As measured, MgZn2O3 (alloy, P63mc) has a band gap of 3.99 eV (film, optical transmission). According to HSE06@PBE, MgZn2O3 [Imm2] (+5.4% shear strain between [001] and [100]) has a computed band-gap energy of 3.1 eV.
At the PET-MAD-S 1.6 (machine-learned potential) level, SiO2 [P1] (+0.5% biaxial strain in the (001) plane) shows a strain energy per atom of 0.264 meV atom⁻¹ and a mean in-plane normal stress in the tension-positive convention of 0.503 GPa.
At the r2SCAN level, GaAlAsBi [I212121] shows a V/N of 27 Å^3/atom.
At the PBEsol level, K2TaNbO6 [Pm] (-4.5% biaxial strain in the (001) plane) shows a me* of 0.43 mₑ.
According to PET-OMat-S (machine-learned potential), Al7PAs6 [Imm2] (+1% biaxial strain in the (001) plane) has a strain energy per atom of 1.567 meV atom⁻¹ and a mean in-plane normal stress in the tension-positive convention of 1.070 GPa.
Measurements on unstrained NaBr (rock-salt, Fm-3m) find a band gap of 7.5 eV (approximate). At the GW (G0W0 from LDA) level, rock-salt NaBr [Fm-3m] (-1.2% biaxial strain in the (001) plane) shows a computed band-gap energy of 6.5 eV.
At the r²SCAN+rVV10 level, SbNiSe3 [C2/m] (at 4.5 GPa) shows a density of states N(E) averaged over approximately EF ± 0.2 eV of 0.457 states/eV per atom.
Experimentally, BiTaO4 (Pnna) has a volume of 13.72 Å³/atom (diffraction). At the PBEsol level, BiTaO4 [Cmmm] shows a V/N of 14 Å^3/atom.
At the r2SCAN level, InGaSb2 [Cm] (P1 order) shows a V/N of 32 Å^3/atom.
At the PBE level, Mo3CrCN3 [Pm] (at 3 GPa) shows a density of states N(E) averaged over approximately EF ± 0.2 eV of 0.551 states/eV per atom.
At the PET-MAD-S 1.6 (machine-learned potential) level, Ga3Al5As8 [P3m1] (+2.4% biaxial strain in the (11-20) plane) shows a V/N of 24 Å^3/atom.
According to PBEsol, NbMoN2 [Pmm2] has a V/N of 10 Å^3/atom.